According to MVS, α-silver gallium oxide [R-3m] has a calculated direct band gap of 2.522 eV. Measurements on AgGaO2 (Pna21) find a band gap of 2.2 eV (powder).

At the SevenNet-l3i5 (machine-learned potential) level, Au2GaSn2 [Cmc21] shows a G<sub>VRH</sub> of 9.79 GPa, a Hill Young's modulus E<sub>H</sub> of 27.57 GPa, a ν (Hill average) of 0.408, a longitudinal sound speed in the polycrystalline material of 2.609 km s⁻¹, a speed of sound (shear waves, polycrystal) of 1.029 km s⁻¹ and an elastic Debye temperature θ<sub>D</sub> of 118.5 K.

According to MS0, Nb<sub>6</sub>AgPd<sub>3</sub> [Amm2] has a volume of 17 Å³ per atom.

At the DFT (r2SCAN) level, Ba<sub>2</sub>PtHgN [P4/mmm] shows a formation energy from the elements of -0.7 eV per atom.

According to DFT (PBEsol), AgCd2AlSe4 [Cm] (+3% uniaxial strain along [100], other dimensions held) has an E<sub>strained</sub> − E<sub>unstrained</sub> of 5.175 meV per atom and a uniaxial stress σ (positive in tension) of 2.213 GPa.

According to DFT (PBEsol), CrAsSe [Pca21] (spins up-up-down-down) has an average nearest-neighbor distance of 2.473 Å.

At the r²SCAN+D3(BJ) level, Cs<sub>2</sub>UO<sub>4</sub> (cesium uranate) [I4/mmm] shows a calculated direct band gap of 2.076 eV.

At the DFT (PBEsol) level, LaIn<sub>2</sub> [P6/mmm] shows a formation energy from the elements of -0.6 eV per atom.